First-principles data

Compound  Symmetry  System  measured  Theory  Remark  Volume [Å3/atom]
hexagonal AlV intermetallic  P-6m2, hexagonal  biaxially strained by +0.75% in the (0001) plane  -  MACE-MPA-0 (machine-learned potential)  -  14.8
tetragonal CoCuAl3 intermetallic  I4mm, tetragonal  biaxially strained by +2% in the (001) plane  -  CHGNet 0.3.0 (machine-learned potential)  -  13.2
monoclinic HfMoO5 (hafnium molybdenum oxide)  Pm, monoclinic  -  -  DFT (r2SCAN)  -  13.5
orthorhombic Cu5NiSn2 intermetallic  Amm2, orthorhombic  -  -  DFT (PBEsol)  -  13.6
cubic ordered GaSb0.25As0.75  P-43m, cubic  -  -  DFT (PBEsol)  -  24.1
rhombohedral YAlSe3 (yttrium aluminum selenide)  R-3c, rhombohedral  -  -  PET-MAD-S 1.6 (machine-learned potential)  -  22.9
ZnSiN2  R3m  -  -  optB88-vdW  -  10.8
MgSnO2  P21/m  -  -  PBE+D3(BJ)  -  15.7
wurtzite tin carbide  -  biaxially strained by +0.75% in the (0001) plane  -  PET-MAD-S 1.6 (machine-learned potential)  -  16.3
tetragonal Cs2AgInI6 (cesium silver indium iodide)  P4/mmm, tetragonal  -  -  PET-OMAD-S (machine-learned potential)  -  40.3
monoclinic ordered GaP0.25As0.75  Pm, monoclinic  1.5 GPa  -  DFT (PBEsol)  -  21.5
monoclinic NbTi3Si3Ge  Pm, monoclinic  -  -  DFT (PBEsol)  -  14.9
rhombohedral PbSiGe2  R3m, rhombohedral  -  -  PET-OMAD-S (machine-learned potential)  -  26.1
ScTaGa2As2  F222  +0.5% biaxial strain in the (100) plane  -  DFT (PBEsol)  -  16.7
monoclinic ordered In0.4Ga0.4Al0.2As  C2, monoclinic  -  -  DFT (PBEsol)  -  24.8
orthorhombic potassium triselenide (K2Se3)  Cmc21, orthorhombic  biaxially strained by -2% in the (010) plane  unstrained K2Se3 (Cmc21): volume 30.89 Å³/atom (diffraction)  DFT (PBE)  -  30.9
RuAuAg2  Pmm2  -  -  PET-OMat-S (machine-learned potential)  -  16.7
Nb3AlC2  P63/mmc  -  -  MACE-MPA-0 (machine-learned potential)  -  13.7
ScAlZrO5  Amm2  at 6 GPa  -  DFT (r2SCAN)  -  12.0
GeSi5N8  Pm  -0.5% biaxial strain in the (010) plane  -  DFT (PBEsol)  -  10.7
rhombohedral Ni3Au3Sn2 intermetallic  R-3m, rhombohedral  -  -  DFT (PBEsol)  -  15.8
rhombohedral ordered Sn0.25Ge0.75C  R-3m, rhombohedral  -  -  DFT (r2SCAN)  -  13.4
cubic Li2PdAl intermetallic  F-43m, cubic  -  volume 13.72 Å³/atom (diffraction)  vdW-DF  -  15.0
orthorhombic ordered W0.5Mo0.5  Cmme, orthorhombic  biaxially strained by -0.8% in the (001) plane  -  DFT (PBEsol)  -  15.4
tetragonal Ho3Co3As2P  I41md, tetragonal  -  -  DFT (PBE)  -  17.7
orthorhombic ordered In0.5Ga0.5As0.5P0.5  Pmm2, orthorhombic  -  -  DFT (PBEsol)  -  24.0
tetragonal Na2NiCoAs2 (sodium nickel cobalt arsenide)  P-4m2, tetragonal  -  -  DFT (PBE)  -  18.1
TaNiAl2  I-4m2  +1% uniaxial strain along [110]  -  PET-MAD-S 1.6 (machine-learned potential)  -  14.5
trigonal Pb3SeTe2  P-3m1, trigonal  -  -  DFT (r2SCAN)  -  33.0
cubic Fe3RhN (iron rhodium nitride)  Pm-3m, cubic  biaxially strained by -1.6% in the (111) plane  -  DFT (PBE)  doubtful  11.3
tetragonal PdNiAuZn intermetallic  P4/nmm, tetragonal  -  -  DFT (PBEsol)  -  13.7
orthorhombic Ba2InSbSe5  Cmc21, orthorhombic  ε_[001] = +1.5%, uniaxial  unstrained Ba2InSbSe5 (Cmc21): volume 29.56 Å³/atom (153 K, diffraction)  DFT (PBEsol)  -  29.4